DFT results

Q: What does rMS-RPBEl give for the (101) facet of tetragonal CaLaCo$_4$P$_4$ in #123 (film 14.2 angstroms in thickness)?
A: The calculated energy gap is 0.00 eV.

Task: estimate the DFT-PBEsol result for a nitrogen substitutional on oxygen ($\mathrm{N_{O}}$) in tetragonal Fr$_2$VOF$_5$ in #107 (1 out of 4).
Answer: net μ$_{spin}$ per cell 1 μ_B and max. atomic spin moment m$_s$ 0.583 μ_B

Task: estimate the hybrid DFT (HSE06) result for a germanium substitutional on indium ($\mathrm{Ge_{In}}$) (site 1 of 6) in monoclinic Au$_5$Ag$_4$In$_6$ in #8 (1 out of 18).
Answer: average DOS within approximately ±0.4 eV of the Fermi level 0.310 states/eV per atom

Task: estimate the rev-vdW-DF2 result for the (10-10) facet of trigonal Hf$_2$N (dihafnium nitride) in #164 (film 16.7 angstroms in thickness).
Answer: electron work function 3.70 eV

Task: estimate the mTASK result for rhombohedral CdSiO$_3$ (cadmium metasilicate) in #148.
Answer: calculated energy gap 4.07 eV
When CdSiO3 (P21/c) is measured, the band gap is 5.1 eV (powder, 10 K, synchrotron UV-VUV luminescence excitation edge).

Q: What does BLYP give for LaPdCuSn2 in P4/nmm?
A: The average DOS within approximately ±0.2 eV of the Fermi level is 0.465 states/eV per atom.

Task: estimate the hybrid DFT (HSE06) result for rhombohedral Ga$_2$AlAs$_3$ in #146.
Answer: calculated widest band gap in the vicinity of the Fermi level 1.474 eV and calculated gap between the highest occupied and lowest unoccupied levels 1.474 eV

Q: What does r2SCAN-L give for Hf6Rh8NiPt in I4/mmm (remark: doubtful: it includes the strain energy of another functional's geometry)?
A: The formation energy is -0.78 eV/atom.

Q: What does LAK give for a neutral germanium vacancy ($\mathrm{V_{Ge}}$) (site 4 of 5) in monoclinic Ge$_5$Si in #4 (supercell of 24 atoms, under silicon-rich conditions) (remark: doubtful: it includes the strain energy of another functional's geometry)?
A: The defect formation energy is 2.56 eV.

Q: What does DFT (LDA) give for Sr substituting for Ba (next to 6 Ba, 3 Pt and 4 Si) in Ba2PtSi in Amm2 (1 in 16)?
A: The average DOS within approximately ±0.4 eV of the Fermi level is 0.601 states/eV per atom.

Task: estimate the DFT (r2SCAN) result for a neutral C interstitial in ScRh4Ga3 in Pmmm (32-atom cell).
Answer: average DOS within approximately ±0.4 eV of the Fermi level 0.315 states/eV per atom

Task: estimate the DFT (LDA) result for the (11-20) facet of AlB2-type hafnium diboride in #191 (film 7.8 angstroms in thickness).
Answer: electron work function 4.34 eV
When HfB2 (P6/mmm) is measured, the work function is 3.6 eV (298 K).

Q: What does MACE-MPA-0 (machine-learned potential) give for orthorhombic Ta$_2$WSn in #40?
A: The atomic volume is 17.9 Å³ per atom.

Task: estimate the SOGGA result for hexagonal U$_3$FePt$_2$Ga$_3$ in #174 (remark: doubtful).
Answer: average DOS within approximately ±0.4 eV of the Fermi level 1.513 states/eV per atom, electron spin polarization in an energy window around E$_F$ 53.46 % and max. atomic spin moment m$_s$ 1.528 μ_B

Task: estimate the DFT-PBEsol result for an yttrium substitutional on niobium ($\mathrm{Y_{Nb}}$) in B-diniobium pentoxide (12.5% Y-doped).
Answer: calculated widest band gap in the vicinity of the Fermi level 2.120 eV and calculated gap between the highest occupied and lowest unoccupied levels 0.000 eV
Experiment gives undoped Nb2O5 (U3O8 type) a band gap of 3.3 eV.

Q: What does DFT (r2SCAN) give for a neutral sodium-on-potassium antisite ($\mathrm{Na_{K}}$) in monoclinic KNa$_2$PO$_3$S in #8 (32-atom supercell)?
A: The mean radial displacement of the defect's first coordination shell (positive outward) is -0.035 Å and the maximum change in position of a host atom is 0.089 Å.

Task: estimate the PBEsol+SOC result for GdCuO2 in P63/mmc (remark: doubtful).
Answer: max. atomic spin moment m$_s$ 6.717 μ_B and maximum magnitude of the site-projected orbital moment 0.025 μ_B

Q: What does hybrid DFT (HSE06) give for monoclinic In$_4$AlGaF$_{12}$ in #12?
A: The calculated energy gap is 0.30 eV.

Task: estimate the DFT (LDA) result for the (11-20) facet of rhombohedral CaScSe$_2$ in #166 (film 5.9 angstroms in thickness) (remark: doubtful: it includes the strain energy of another functional's geometry).
Answer: surface energy γ 1.05 J m⁻²

Task: estimate the DFT (r2SCAN) result for Mg substituting for W in hexagonal WSi2 in P6222 (1 in 9).
Answer: substitutional energy 2.49 eV

Q: What does DFT-PBEsol give for the (11-20) facet of rhombohedral BaCa$_2$Zn$_2$Ga$_2$ in #166 (film 9.1 angstroms in thickness)?
A: The average DOS within approximately ±0.2 eV of the Fermi level is 0.575 states/eV per atom.

Q: What does PET-OMAD-S (machine-learned potential) give for hexagonal SrAgCu in #187?
A: The second-order elastic constant C$_{44}$ is 22.46 GPa, the polycrystalline Poisson's ratio ν (Hill average) is 0.312, the polycrystalline longitudinal sound velocity is 3.433 km/s, the S-wave velocity of the polycrystalline material is 1.796 km/s and the Debye temperature from elastic constants is 208.9 K.

Task: estimate the hybrid DFT (HSE06) result for the (101) facet of tetragonal Ag$_2$HgBr$_4$ (silver tetrabromomercurate(II)) in #121 (film 5.4 angstroms in thickness).
Answer: surface energy γ 0.07 J m⁻²

Task: estimate the DFT-PBEsol result for the (100) facet of tetragonal Sr$_2$MnO$_3$Cl in #129 (film 9.6 angstroms in thickness).
Answer: surface energy γ 0.84 J m⁻²